Q: What does r2SCAN give for a Hf atom occupying a Zr lattice site in rhombohedral Zr2V3Cr [R-3m] (1 of 8 replaced)?
A: The substitution energy is -0.10 eV.

Q: What does r2SCAN+D3(BJ) give for monoclinic Bi6Se2S4Te3 [Cm]?
A: The formation energy is -0.40 eV/atom.

Task: estimate the HSE06 result for the (010) surface of La3Ni3Ge2 [Cmcm] (10.3 Å film).
Answer: work function 2.30 eV

Task: estimate the PBEsol+SOC result for cubic Be15FeCu16 [Fm-3m].
Answer: density of states within about 0.4 eV of the Fermi level 0.323 states/eV per atom, largest spin moment on one atom 2.074 μB and largest orbital moment on one atom, in size 0.080 μB

Q: What does OFR2 give for a neutral H interstitial defect in hexagonal BaAu3Ga2 [P6/mmm] (pure-element reservoirs, 36-atom supercell) (remark: doubtful: it includes the strain energy of another functional's geometry)?
A: The formation energy is 0.24 eV.

Q: What does r2SCAN give for the monoclinic Pt3Cu7(0 1 0) surface [C2/m] (thickness t = 7.5 Å)?
A: The surface energy is 1.90 J/m2.

Task: estimate the PBEsol result for the monoclinic Ba2Ir2BGe2(0 1 0) surface [C2/m] (thickness t = 10.7 Å).
Answer: density of states within about 0.2 eV of the Fermi level 0.486 states/eV per atom

Q: What does r2SCAN+SOC give for the tetragonal In2PBi(1 1 0) surface [I-42d] (thickness t = 8.9 Å)?
A: The surface energy is 0.45 J/m2.

Task: estimate the HSE06 result for a Zr atom occupying a Sc lattice site (12-fold site) in tetragonal Y2Sc2O [P4/mmm] (1 of 12 replaced).
Answer: density of states within about 0.4 eV of the Fermi level 0.784 states/eV per atom

Q: What does PBEsol give for the tetragonal LaRhPF(1 0 1) surface [P4/nmm] (thickness t = 10.7 Å)?
A: The density of states within about 0.2 eV of the Fermi level is 0.311 states/eV per atom.

Q: What does sX-LDA give for BaSi2 [P4332] (remark: doubtful: the gap is so narrow that the bands may be crossed or inverted)?
A: The calculated smallest direct gap is 0.092 eV.
When BaSi2 (Pnma) is measured, the smallest direct gap is 1.39 eV (film, 500 nm, 295 K, direct absorption edge from photocurrent spectrum).

Q: What does LDA give for trigonal MoSiGe [P3_212] (remark: doubtful: it includes the strain energy of another functional's geometry)?
A: The energy of mixing from MoSi2 and MoGe2 in the P6222 structure is 27.07 meV/atom.

Q: What does HISS give for the tetragonal Ir2ZnGa(1 1 0) surface [P4/mmm] (thickness t = 6.4 Å) (remark: doubtful: it includes the strain energy of another functional's geometry)?
A: The surface energy is 2.21 J/m2.

Q: What does PET-OMat-S (machine-learned potential) give for trigonal Co2AgAl [P3m1]?
A: The lowest optical phonon at the zone centre (negative if imaginary) is 72.28 cm⁻¹.

Task: estimate the r2SCAN result for tetragonal YFe2BSi [I4mm].
Answer: formation energy -0.41 eV/atom

Task: estimate the PBEsol result for the (100) surface of NbNiSi [P4/nmm] (5.3 Å film).
Answer: work function 4.43 eV

Task: estimate the BLYP result for the monoclinic HgSn3SbAs(1 0 0) surface [P2_1/m] (thickness t = 8.7 Å) (remark: doubtful: it includes the strain energy of another functional's geometry).
Answer: surface energy -0.03 J/m2

Q: What does HSE06 give for a Ti atom occupying a Hf lattice site in tetragonal HfCoGe2 [P4/nmm] (1 of 8 replaced)?
A: The substitution energy is 0.49 eV.

Task: estimate the PBEsol result for the orthorhombic Sr2GdO4(1 0 0) surface [Pbam] (thickness t = 15.3 Å).
Answer: surface energy 1.23 J/m2

Task: estimate the r2SCAN result for a Ge atom occupying a Sb lattice site in orthorhombic Mg2InSbN4 [Pmn2_1] (1 of 4 replaced).
Answer: substitution energy 0.62 eV

Task: estimate the r2SCAN result for YZrP2 [R-3m].
Answer: lattice constant a 3.851 Å and lattice constant c 19.09 Å

Q: What does PBEsol give for the orthorhombic Ti5Co6Cu(0 0 1) surface [Immm] (thickness t = 12.1 Å)?
A: The density of states within about 0.2 eV of the Fermi level is 0.812 states/eV per atom.

Q: What does AM05 give for a neutral Al vacancy (site 2 of 7) in Al7As2Sb5 [Cm] (42-atom cell) (remark: doubtful)?
A: The net spin moment of the cell is 0.922 μB.

Task: estimate the r2SCAN+SOC result for the tetragonal HfZr3CN3(1 1 0) surface [P4mm] (thickness t = 6.9 Å).
Answer: work function 2.34 eV

Task: estimate the HSE06 result for tetragonal Sc4Zr5 [I4/mmm] (remark: doubtful: it includes the strain energy of another functional's geometry).
Answer: formation energy 0.05 eV/atom

Task: estimate the TM result for monoclinic Sn3Ge3Se5Te [Cm].
Answer: calculated gap between filled and empty levels 0.157 eV

Task: estimate the r2SCAN+D3(BJ) result for a neutral Ta vacancy in Ti3TaSn2 [P-3m1] (54-atom cell).
Answer: density of states within about 0.4 eV of the Fermi level 0.745 states/eV per atom

Task: estimate the HSEsol result for a neutral vanadium monovacancy in tetragonal TaVO5 [P4/nmm] (cell size N_atoms = 28).
Answer: calculated gap between filled and empty levels 1.265 eV, net spin moment of the cell 5 μB and largest spin moment on one atom 0.990 μB

Task: estimate the r2SCAN result for the monoclinic Ge5Si(0 1 0) surface [P2_1/m] (H-terminated 6.0 Å slab).
Answer: ionization energy 4.74 eV

Q: What does LDA give for a neutral B interstitial in Nb4Ir3Rh [Pmmm] (32-atom cell)?
A: The density of states within about 0.4 eV of the Fermi level is 0.749 states/eV per atom.

Q: What does PET-MAD-S 1.6+D3(BJ) (machine-learned potential) give for a Pb atom occupying an In lattice site (site 2 of 4) in tetragonal In7P5As2 [I-4m2] (1 of 14 replaced)?
A: The substitution energy is 1.34 eV.

Task: estimate the HSE06 result for the tetragonal SrAuBi2(1 0 0) surface [P4/nmm] (thickness t = 9.5 Å).
Answer: density of states within about 0.2 eV of the Fermi level 0.353 states/eV per atom